Simulation summary

r2SCAN gives the (010) surface of PbGeS4 (P21/c) an ionisation energy of 6.48 eV.

r2SCAN+rVV10 gives Zr2NbTe2 (I4/mmm, #139) (spin polarization neglected) a volumetric mass density of 7.16 g/cm^3, a crystal binding energy relative to isolated atoms of 5.48 eV/atom and an electronic DOS g(E_F) of 0.507 per eV per atom.

r2SCAN+rVV10 predicts that Na3AlTe3 (P2_1/c, #14) has a ΔE_f of -0.96 eV/atom.

r2SCAN predicts that Sc12Sb4N11 (P-3m1, #164) has a magnetization M of 0.00 μ_B/atom.

r2SCAN predicts that CaMg2Zr3N6 (Fddd, #70) has a calculated smallest direct band-gap energy E_g,dir of 0.74 eV.

r2SCAN gives V9Te8 (P3m1, #156) a calculated band gap E_g of 0.19 eV.

r2SCAN predicts that Th3Cu3Sb4 (I-43d, #220) has a magnetization M of 0.00 μ_B/atom.

r2SCAN+rVV10 gives the (0001) surface of CsTh2As2P (P63mc) a surface energy σ of 0.52 J m⁻².

HSE06 gives zircon LuVO4 a volume of 12.8 Å^3/atom. In the lab, LuVO4 (I41/amd) shows a volume of 12.80 Å³/atom (298 K, diffraction).

r2SCAN gives Bi2CdO6 (P321, #150) a rigidity modulus of 42 GPa and a Young modulus of 113 GPa.

r2SCAN predicts that GdNi4Al (Cmmm) has a rigidity modulus of 70 GPa and a Young modulus of 182 GPa.

PBEsol predicts that NaBeB3O6 (C222_1, #20) has a magnetization M of 0.00 μ_B/atom.

r2SCAN+rVV10 predicts that MgScInS4(11-1) (P2/c, #13) has a surface energy σ of 0.71 J m⁻².

r2SCAN predicts that Cu6Au3BeZn5 (Imm2, #44) has a ΔE_f of -0.12 eV/atom.

r2SCAN gives LuCu4Ag(111) (F-43m, #216) a molecular CH4 adsorption energy (DFT, r2SCAN) of -0.18 eV.

r2SCAN+rVV10 predicts that CsCdAs (P-6m2, #187) has a volumetric mass density of 5.18 g/cm^3, a decomposition energy (negative if stable) of 42 meV per atom and a crystal binding energy relative to isolated atoms of 2.25 eV/atom.

r2SCAN predicts that NiFeTi3Mo17S39 (P1, #1) has a rigidity modulus of 32 GPa and a Young modulus of 80 GPa.

r2SCAN gives CoIr2 (P6_3/mmc, #194) a volume of 13.3 Å^3/atom.

r2SCAN+rVV10 predicts that RbIn3Mo12Te5S7 (Pm, #6) has a calculated band gap E_g of 0.00 eV.

HSE06 gives Hf(BH4)2F2 (I-4) a calculated band gap E_g of 4.43 eV.

r2SCAN predicts that Ni5Sn12 (P4/mmm, #123) has a volume of 21.2 Å^3/atom.

r2SCAN predicts that Zr25Te48 (P2/m, #10) has a volume of 31.9 Å^3/atom.

HSE06+D3 predicts that AgHg2GaTe4 (I-42m) has a volume of 31.3 Å^3/atom.

r2SCAN+rVV10 predicts that ZnBe3Se3S (Pmn2_1, #31) has a rigidity modulus of 50 GPa and a Young modulus of 124 GPa.